Calculations on pyrochlore V2Lu2O7 with r2SCAN+U yield a site moments (V) of 0.84 μB. In experiments on it, the ordered moment is 0.97 μB (powder, for V, 5 K, SQUID saturation moment per V).
Calculations on bonattite (CuSO4·3H2O) with r²SCAN yield a site moments (Cu) of 0.74 μB.
Calculations on Heusler MnPd2Sb with r²SCAN yield a site moments (Pd) of 0.07 μB and a site moments (Mn) of 4.26 μB. When MnPd2Sb (Fm-3m) is measured, the ordered moment is 4.4 μB (for Mn, magnetic and neutron diffraction study).
Calculations on VGdO3 (Pnma) with r2SCAN+U yield a site moments (Gd) of 6.84 μB and a site moments (V) of -1.52 μB.